Simulation summary

Task: estimate the PET-OMAD-S (machine-learned potential) result for Ir2Cu3Al3 (space group No. 187) (remark: without LO-TO splitting).
Answer: highest Γ-point phonon frequency 399 cm⁻¹

Task: estimate the PBEsol result for ZrO2 (space group P42/nmc) (+2% uniaxial strain along [110]).
Answer: static εr 65.4
In experiments on unstrained ZrO2 (tetragonal, P42/nmc), the static permittivity is 26 (ceramic, 298 K, at 100 kHz).

Task: estimate the PBE result for fcc metallic rhodium.
Answer: mass per unit volume 12.08 g/cm^3, mean distance to the closest neighbouring atom 2.714 Å, lattice parameter a 3.839 Å and mean distance d_avg of the 12 nearest atoms from the Rh site 2.714 Å
In experiments on it, the density is 12.41 g/cm³ (wrought metal) and a = 3.804 Å (fcc).

Q: What does MS2 give for an atomically thin sheet of WSSe (in-plane εxx = εyy = +0.75%) (remark: doubtful)?
A: The ionization potential (IP) is 5.95 eV.

Task: estimate the MACE-MPA-0+D3(BJ) (machine-learned potential) result for MgCd2HgTe4 (space group Cm).
Answer: incompressibility 39 GPa

Q: What does PBE+D4 give for In3Al3P3Sb2As (space group No. 38)?
A: The density of states N(E) averaged over approximately EF ± 0.4 eV is 0.037 states/eV per atom.

Q: What does PBEsol give for ordered PbHf0.5Ti0.5O3 (space group No. 107) (at a pressure of 5 GPa) (remark: doubtful)?
A: The electron effective mass is 0.80 m_0.

Q: What does BLYP give for magnesia (space group No. 136)?
A: The cell volume per atom is 13.3 Å^3/atom.
Measurements on MgO (Fm-3m) find a volume of 9.34 Å³/atom (300 K, diffraction).

Task: estimate the PBEsol result for Au3AsS3 (space group No. 161).
Answer: ΘD (elastic) 139.6 K

Q: What does PET-MAD-S 1.6 (machine-learned potential) give for ordered GaAs0.5Sb0.5 (space group No. 160) (lattice parameters set to In2AsSb values)?
A: The Hill shear modulus is 26.31 GPa, the VRH Young's modulus is 57.64 GPa, the C11 is 60.19 GPa, the C12 is 7.48 GPa, the C13 is 3.75 GPa and the C33 is 63.43 GPa.

Task: estimate the r2SCAN result for scandium aluminate (space group No. 12) (remark: doubtful).
Answer: hole effective mass mh* harmonically averaged over directions 2.397 m_0

Q: What does PBEsol give for trechmannite (AgAsS2) (under biaxial strain of -1% in the (0001) plane)?
A: The strain energy is 0.673 meV per atom and the mean in-plane normal stress in the tension-positive convention is -0.517 GPa.

Q: What does PET-OMat-S (machine-learned potential) give for BaPd2PAs (space group No. 99)?
A: The Hill shear modulus is 25.94 GPa, the VRH Young's modulus is 67.84 GPa, the C11 is 124.3 GPa, the C12 is 23.06 GPa, the C13 is 43.80 GPa and the C33 is 69.80 GPa.

Q: What does SevenNet-0 (machine-learned potential) give for BaTi2HfO6 (space group P4/mmm) (remark: without LO-TO splitting)?
A: The highest Γ-point phonon frequency is 799 cm⁻¹.

Task: estimate the LDA result for GeSi5C5Sn (space group No. 156).
Answer: density of states N(E) averaged over approximately EF ± 0.4 eV 0.154 states/eV per atom

Task: estimate the Stillinger-Weber (force field) result for Cd2ZnS2Se (space group No. 156).
Answer: cell volume per atom 24.0 Å^3/atom

Task: estimate the PET-OMat-S (machine-learned potential) result for W2ReO9 (space group No. 65).
Answer: incompressibility 172 GPa

Q: What does PBE give for cubic perovskite BiAlO3 (space group No. 221) (at a pressure of 2.5 GPa)?
A: The mass per unit volume is 8.751 g/cm^3, the mean distance to the closest neighbouring atom is 2.045 Å and the shortest interatomic distance involving Bi is 2.671 Å.
When BiAlO3 (perovskite, R3c) at ambient pressure is measured, the density is 8.201 g/cm³ (from unit-cell volume).

Task: estimate the PBEsol result for GaBPSb (space group No. 25).
Answer: heat of formation 0.11 eV/atom

Q: What does PBE give for Y3MnNi5 (space group No. 148)?
A: The largest on-site spin moment is 3.330 μB.

Task: estimate the PBE result for ordered Hg0.25Zn0.75S (space group No. 156).
Answer: electron effective mass 0.12 m_0

Q: What does LDA give for ordered Mg0.5Cd0.25Zn0.25O (space group No. 99)?
A: The calculated Eg is 0.59 eV.

Q: What does MACE-MPA-0 (machine-learned potential) give for Hf4Zr2CS5 (space group No. 8) (remark: doubtful: this method may have relaxed the cell to another structure than the given one)?
A: The cell volume per atom is 17.0 Å^3/atom.

Q: What does PBE give for ordered GeS0.25Se0.75 (space group No. 123) (remark: without LO-TO splitting)?
A: The highest Γ-point phonon frequency is 187 cm⁻¹.

Task: estimate the PBEsol result for SnGeSiN4 (space group Cm).
Answer: lattice parameter a 10.20 Å, cell length b 5.939 Å, c-axis length 5.904 Å, mass per unit volume 6.257 g/cm^3, mean distance to the closest neighbouring atom 1.903 Å and ∠(a, c) of the conventional cell 125.1 deg

Q: What does PBE give for Fe2Ni (space group No. 139) (under biaxial strain of +1.6% in the (001) plane)?
A: The density of states N(E) averaged over approximately EF ± 0.2 eV is 0.830 states/eV per atom, the mean Fermi speed is 3.426 10⁵ m/s, the spin polarisation near the Fermi level is -53.83 %, the largest on-site spin moment is 2.594 μB and the mean in-plane normal stress in the tension-positive convention is 3.725 GPa.

Q: What does r²SCAN+rVV10 give for LiH2N (space group No. 82) (at a pressure of 2 GPa)?
A: The electron effective mass is 0.56 m_0.

Task: estimate the LDA result for ordered Sr0.5Ca0.5PbO3 (space group No. 123).
Answer: calculated Eg 0.00 eV

Q: What does LDA give for MgSnZn2O4 (space group No. 8) (+4.5% strain applied along the [001] axis)?
A: The strain energy is 5.530 meV per atom and the σ (uniaxial, tension positive) is 2.917 GPa.

Q: What does PBEsol give for YTiGe (space group No. 129)?
A: The cell volume per atom is 20.3 Å^3/atom.
Measurements on it find a volume of 20.85 Å³/atom (diffraction).

Task: estimate the PBE+D3(BJ) result for In8Se5S3 (space group P3m1).
Answer: electron effective mass 0.09 m_0

Task: estimate the PBE result for ordered Mg0.6Zn0.4O (space group No. 166) (at a pressure of 4 GPa).
Answer: lattice parameter a 3.005 Å, c-axis length 36.81 Å, mass per unit volume 4.908 g/cm^3, mean distance to the closest neighbouring atom 2.117 Å, shortest O–neighbor distance in the first coordination shell 2.099 Å and first-shell O bond distance (max.) 2.152 Å